| compound | symmetry | system | expt. | theory | remark | result |
|---|---|---|---|---|---|---|
| ZrSSe | C2/m | on the lattice of SnSSe | - | PBE+D3(BJ) | - | lowest zone-center optical phonon frequency (negative if imaginary) 61.49 cm^-1 |
| NaGaSeTe | R3m | - | - | LDA | - | DOS within ~0.2 eV of E_F 0.811 states/eV per atom; mean Fermi velocity ⟨v_F⟩ 3.726 10⁵ m/s |
| ordered Cd0.5Zn0.5O | P3m1 | -1.5% biaxial strain in the (0001) plane | - | r²SCAN | - | unit-cell edge length a 3.344 angstrom; c-axis lattice parameter 22.87 angstrom; density 6.292 g/cm^3; average nearest-neighbor distance ⟨d_NN⟩ 2.038 angstrom; distance from oxygen to the closest atom in its first coordination shell 1.936 angstrom; first-shell O bond distance (max.) 2.202 angstrom |
| GdYO2 | R3m | +2% biaxial strain in the (0001) plane, other dimensions held | - | MACE-MPA-0 (machine-learned potential) | - | energy difference ΔE with respect to the unstrained lattice 9.694 meV/atom; mean biaxial stress (tension positive) 3.846 GPa |
| ordered Sn0.5Ge0.25Si0.25O2 | Cmmm | -1.5% biaxial strain in the (010) plane, other dimensions held | - | PBEsol | - | energy difference ΔE with respect to the unstrained lattice 11.02 meV/atom; mean biaxial stress (tension positive) -11.19 GPa |
| SiO2 | Ima2 | +1.5% biaxial strain in the (001) plane | unstrained SiO2 (P3221): volume 12.58 Å³/atom (298 K, diffraction) | Tersoff (force field) | - | volume per atom 19.1 Å³/atom |
| MgCdZn4O6 | R3 | - | - | MS2 | doubtful: it includes the strain energy of another functional's geometry | ΔE_f -1.60 eV/atom |
| MoGeSi | I4mm | - | - | PET-OMat-S (machine-learned potential) | without LO-TO splitting | ω_max(Γ) 336 cm^-1 |